Computed values

Mg2HgSeTe2 (space group I-4m2) was studied in GGA-PBEsol, where its elastic constant C13 equals 35.74 GPa, its elastic constant C33 equals 44.41 GPa, its elastic constant C44 equals 19.03 GPa, its Poisson's ratio (Hill average) equals 0.354, its longitudinal speed of sound in a polycrystal equals 3.368 km/s and its transverse speed of sound in a polycrystal equals 1.601 km/s.
Within GGA-PBEsol, YGa2 (space group P6/mmm) is found to have an elastic constant C13 of 46.00 GPa, an elastic constant C44 of 62.96 GPa, a melting point of 1559 K, a Poisson's ratio (Hill average) of 0.208, a longitudinal speed of sound in a polycrystal of 5.062 km/s and a transverse speed of sound in a polycrystal of 3.072 km/s. Experiment gives YGa2 (P6/mmm) a melting point of 1623 K (congruent melting).
Within GGA-PBEsol, YSc2GaN4 (space group I4/mmm) is found to have an elastic constant C13 of 135.4 GPa, an elastic constant C33 of 385.2 GPa, an elastic constant C44 of 128.2 GPa, a Poisson's ratio (Hill average) of 0.240, a longitudinal speed of sound in a polycrystal of 8.130 km/s and a transverse speed of sound in a polycrystal of 4.752 km/s.
Within GGA-PBE, scandium aluminate (ScAlO3) (space group R3m) is found to have an elastic constant C13 of 137.9 GPa, an elastic constant C33 of 286.4 GPa, an elastic constant C44 of 124.0 GPa, a Poisson's ratio (Hill average) of 0.287, a longitudinal speed of sound in a polycrystal of 9.226 km/s and a transverse speed of sound in a polycrystal of 5.040 km/s. As measured, ScAlO3 (perovskite, Pnma) has a longitudinal speed of sound of 10.08 km/s (isotropic aggregate value) and a transverse speed of sound of 5.72 km/s (isotropic aggregate value).
α-thallium metal was studied in revPBE+D3(BJ), where its elastic constant C13 equals 24.96 GPa, its elastic constant C33 equals 59.95 GPa, its elastic constant C44 equals 10.57 GPa and its Poisson's ratio (Hill average) equals 0.390. Experimentally, Tl (P63/mmc) has a C13 of 29 GPa (single crystal, 300 K), a C33 of 54.9 GPa (α-Tl, hcp), a C44 of 7.3 GPa (hexagonal, single crystal, 298 K, adiabatic) and a Poisson's ratio of 0.45 (α-Tl, hcp).
Within GGA-PBE, Zn2Cd2SeTe3 (space group R3m) is found to have an elastic constant C13 of 25.54 GPa, an elastic constant C33 of 75.81 GPa, an elastic constant C44 of 15.24 GPa, a Poisson's ratio (Hill average) of 0.313, a longitudinal speed of sound in a polycrystal of 3.445 km/s and a transverse speed of sound in a polycrystal of 1.796 km/s.
RuCoSi2 (space group P4/mmm) was studied in GGA-PBE, where its elastic constant C13 equals 145.2 GPa, its elastic constant C33 equals 403.5 GPa, its elastic constant C44 equals 62.91 GPa, its Poisson's ratio (Hill average) equals 0.349, its longitudinal speed of sound in a polycrystal equals 6.589 km/s and its transverse speed of sound in a polycrystal equals 3.174 km/s.
Li4SrSe2I2 (space group P4/mmm) was studied in GGA-PBEsol, where its elastic constant C13 equals 15.61 GPa, its elastic constant C33 equals 33.60 GPa, its elastic constant C44 equals 7.39 GPa, its Poisson's ratio (Hill average) equals 0.308, its longitudinal speed of sound in a polycrystal equals 3.305 km/s and its transverse speed of sound in a polycrystal equals 1.740 km/s.
Within GGA-PBE, RbGaF4 (space group I-4m2) is found to have an elastic constant C13 of 8.10 GPa, an elastic constant C33 of 20.62 GPa, an elastic constant C44 of 4.63 GPa, a Poisson's ratio (Hill average) of 0.318, a longitudinal speed of sound in a polycrystal of 2.654 km/s and a transverse speed of sound in a polycrystal of 1.372 km/s.
Within r²SCAN, Tl2ClI (space group P4/mmm) is found to have an elastic constant C13 of 5.96 GPa, an elastic constant C33 of 41.58 GPa, an elastic constant C44 of 2.32 GPa and a Poisson's ratio (Hill average) of 0.342.
Within GGA-PBE, Pb2HfTiO6 (space group P4mm) is found to have an elastic constant C13 of 73.24 GPa, an elastic constant C33 of 72.63 GPa, an elastic constant C44 of 30.38 GPa, a Poisson's ratio (Hill average) of 0.305, a longitudinal speed of sound in a polycrystal of 4.073 km/s and a transverse speed of sound in a polycrystal of 2.157 km/s.
TiWN (space group P3m1) was studied in GGA-PBEsol, where its elastic constant C13 equals 191.9 GPa, its elastic constant C33 equals 467.1 GPa, its elastic constant C44 equals 126.5 GPa, its Drude plasma energy (mean over directions) equals 5.436 eV, its Drude plasma energy (in the basal plane) equals 5.295 eV and its Drude plasma energy (along c) equals 5.708 eV.
1T-TiSSe was studied in rev-vdW-DF2, where its elastic constant C13 equals 12.42 GPa, its elastic constant C33 equals 44.51 GPa and its elastic constant C44 equals 15.35 GPa.
Within GGA-PBEsol, Fe2N3 (space group P-3m1) is found to have an elastic constant C13 of 134.0 GPa, an elastic constant C33 of 655.6 GPa, an elastic constant C44 of 114.3 GPa, a largest spin moment on one atom of 2.000 μB, a Poisson's ratio (Hill average) of 0.262 and a longitudinal speed of sound in a polycrystal of 8.203 km/s.
Within GGA-PBEsol, Na3Cl2Br (space group P-6m2) is found to have an elastic constant C13 of 11.73 GPa, an elastic constant C33 of 55.42 GPa and an elastic constant C44 of 7.42 GPa.
Within PBE+D3(BJ), Ga4TeSeS2 (space group P3m1) is found to have an elastic constant C13 of 10.69 GPa, an elastic constant C33 of 40.09 GPa and an elastic constant C44 of 9.72 GPa.
Within PBE+D3(BJ), hafnium ditelluride (HfTe2) (space group P-3m1) is found to have an elastic constant C13 of 14.03 GPa, an elastic constant C33 of 55.65 GPa, an elastic constant C44 of 22.70 GPa and a Poisson's ratio (Hill average) of 0.188.
hexagonal vanadium diboride was studied in r²SCAN, where its elastic constant C13 equals 125.6 GPa, its elastic constant C33 equals 512.5 GPa, its elastic constant C44 equals 231.8 GPa, its Poisson's ratio (Hill average) equals 0.167, its longitudinal speed of sound in a polycrystal equals 11.10 km/s and its transverse speed of sound in a polycrystal equals 7.020 km/s.
Within vdW-DF-cx, CaZnTe2 (space group R-3m) is found to have an elastic constant C13 of 33.51 GPa, an elastic constant C33 of 86.06 GPa, an elastic constant C44 of 21.90 GPa, a Poisson's ratio (Hill average) of 0.318, a longitudinal speed of sound in a polycrystal of 3.841 km/s and a transverse speed of sound in a polycrystal of 1.983 km/s.
WC-type chromium monocarbide was studied in GGA-PBEsol, where its elastic constant C13 equals 222.4 GPa, its elastic constant C33 equals 856.3 GPa, its elastic constant C44 equals 315.6 GPa, its Drude plasma energy (mean over directions) equals 4.073 eV, its Drude plasma energy (in the basal plane) equals 3.673 eV and its Drude plasma energy (along c) equals 4.772 eV.
TiMoN2 (space group P-6m2) was studied in GGA-PBEsol, where its elastic constant C13 equals 147.9 GPa, its elastic constant C33 equals 593.2 GPa, its elastic constant C44 equals 88.99 GPa and its Poisson's ratio (Hill average) equals 0.386.
TiNbCN (space group P4/mmm) was studied in GGA-PBEsol, where its elastic constant C13 equals 117.6 GPa, its elastic constant C33 equals 692.0 GPa and its elastic constant C44 equals 168.4 GPa.
InGaSe2 (space group P63mc) was studied in r²SCAN+rVV10, where its elastic constant C13 equals 10.39 GPa, its elastic constant C33 equals 34.97 GPa and its elastic constant C44 equals 9.00 GPa.
Within PBE+D3(BJ), InGaSSe (space group P-6m2) is found to have an elastic constant C13 of 12.06 GPa, an elastic constant C33 of 39.07 GPa, an elastic constant C44 of 9.01 GPa and a Poisson's ratio (Hill average) of 0.267.
InGaS2 (space group P63mc) was studied in PBE+D3(BJ), where its elastic constant C13 equals 11.21 GPa, its elastic constant C33 equals 40.05 GPa, its elastic constant C44 equals 10.01 GPa and its Poisson's ratio (Hill average) equals 0.255.
Within DFT-LDA, MgZnSi2O6 (space group R3) is found to have an elastic constant C13 of 100.4 GPa, an elastic constant C33 of 352.9 GPa, an elastic constant C44 of 73.00 GPa, a Poisson's ratio (Hill average) of 0.286, a longitudinal speed of sound in a polycrystal of 8.904 km/s and a transverse speed of sound in a polycrystal of 4.878 km/s.
Within r²SCAN, BaAlGa (space group P-6m2) is found to have an elastic constant C13 of 15.76 GPa, an elastic constant C33 of 71.75 GPa, an elastic constant C44 of 25.67 GPa, a Poisson's ratio (Hill average) of 0.214, a longitudinal speed of sound in a polycrystal of 4.252 km/s and a transverse speed of sound in a polycrystal of 2.565 km/s.
Within GGA-PBEsol, Al2PSb (space group P4/mmm) is found to have an elastic constant C13 of 41.71 GPa, an elastic constant C33 of 168.1 GPa, an elastic constant C44 of 11.37 GPa and a Poisson's ratio (Hill average) of 0.377.
NbTiN2 (space group P4/mmm) (fixed HfTiN2 cell) was studied in rev-vdW-DF2, where its elastic constant C13 equals 112.4 GPa, its elastic constant C33 equals 542.2 GPa, its elastic constant C44 equals 116.8 GPa, its Poisson's ratio (Hill average) equals 0.255, its longitudinal speed of sound in a polycrystal equals 8.276 km/s and its transverse speed of sound in a polycrystal equals 4.743 km/s.
Within r²SCAN, ZnBeSeTe (space group P3m1) is found to have an elastic constant C13 of 28.71 GPa, an elastic constant C33 of 139.5 GPa, an elastic constant C44 of 28.86 GPa, a Poisson's ratio (Hill average) of 0.259, a longitudinal speed of sound in a polycrystal of 4.600 km/s and a transverse speed of sound in a polycrystal of 2.622 km/s.
ZnGeTe2 (space group R-3m) was studied in DFT-LDA, where its elastic constant C13 equals 46.68 GPa, its elastic constant C33 equals 95.88 GPa, its elastic constant C44 equals 33.49 GPa, its Poisson's ratio (Hill average) equals 0.300, its longitudinal speed of sound in a polycrystal equals 3.838 km/s and its transverse speed of sound in a polycrystal equals 2.051 km/s.
CaZnO2 (space group P-6m2) was studied in r²SCAN, where its elastic constant C13 equals 70.98 GPa, its elastic constant C33 equals 222.9 GPa and its elastic constant C44 equals 66.89 GPa.